formula; symmetry; system; measured; method; remark; result
SnPtS3Se; P3m1; As atom occupying a Se lattice site (AsSe), under -0.8% of biaxial strain in the (0001) plane (on the ordered crystal's own axes), 1 in 4; -; HSE06; doubtful; "calculated maximum gap around the Fermi energy 0.705 eV; total spin moment per cell 0.000 μ_B; max. atomic spin moment m_s 0.000 μ_B"
ZrSiO4; I41/amd; -; band gap = 6.5 eV (body-centred tetragonal, approximate experimental value); LDA; -; "calculated maximum gap around the Fermi energy 4.763 eV; calculated energy gap between occupied and unoccupied states 4.763 eV"
CdZnSSe; P3m1; neutral H interstitial, 36-atom cell; Cd0.5Zn0.5S0.5Se0.5 (wurtzite, P63mc): band gap = 2.45 eV (film, 300 K, optical transmission); PBEsol; -; "calculated maximum gap around the Fermi energy 0.545 eV; calculated energy gap between occupied and unoccupied states 0.000 eV"
ZrSn2GeO8; I-4; neutral O vacancy (VO) (next to 2 Sn and 1 Zr), 24-atom cell; -; HSE06@PBE; -; "calculated maximum gap around the Fermi energy 2.327 eV; calculated energy gap between occupied and unoccupied states 2.327 eV"
CsCNS; Pnma; Ga atom occupying a C lattice site (GaC), 1 in 8; -; LDA; -; "calculated maximum gap around the Fermi energy 2.402 eV; calculated energy gap between occupied and unoccupied states 0.127 eV"
Ga2AlAs2Sb; Cm; -; -; LAK; -; "calculated maximum gap around the Fermi energy 1.102 eV; calculated energy gap between occupied and unoccupied states 1.102 eV"
Zn6S5Se; P3m1; -; -; PBEsol; -; "calculated maximum gap around the Fermi energy 1.548 eV; calculated energy gap between occupied and unoccupied states 1.548 eV"
anhydrite (CaSO4); -; neutral O vacancy (VO) (site 1 of 2), 48-atom cell; -; HSEsol; -; "calculated maximum gap around the Fermi energy 6.984 eV; calculated energy gap between occupied and unoccupied states 6.984 eV"
ordered Mg0.25Zn0.75S; P3m1; -; Mg0.25Zn0.75S (alloy, P63mc): band gap = 3.95 eV (film, 300 K, optical transmission); r2SCAN; -; "calculated maximum gap around the Fermi energy 2.968 eV; calculated energy gap between occupied and unoccupied states 2.968 eV"
Mg2ZnO3; Immm; As atom occupying an O lattice site (AsO) (site 1 of 2), 16.7% As; -; HSE03; -; "calculated maximum gap around the Fermi energy 0.605 eV; calculated energy gap between occupied and unoccupied states 0.421 eV; total spin moment per cell 1 μ_B; max. atomic spin moment m_s 0.347 μ_B"
HfZrSi2O8; I-4m2; Bi atom occupying a Hf lattice site (BiHf), 1 in 4; -; PBE; -; "calculated maximum gap around the Fermi energy 3.735 eV; calculated energy gap between occupied and unoccupied states 0.099 eV"
ordered Ge0.25Si0.75O2; C2/m; N atom occupying an O lattice site (NO) (site 2 of 3), 6.25% N; -; HSE06@PBE; doubtful; calculated maximum gap around the Fermi energy 2.927 eV